Cs2Sn2O3 (Pnma): calculated and measured properties

Density: calculated: HSEsol 4.87 g/cm³; r2SCAN 4.71 g/cm³; r²SCAN+rVV10 4.99 g/cm³ | lab: 4.84 g/cm³ (orthorhombic)
Volume: calculated: r2SCAN 27.77 Å³/atom; HSEsol 26.87 Å³/atom; r²SCAN+rVV10 26.18 Å³/atom | lab: 26.63 Å³/atom (diffraction)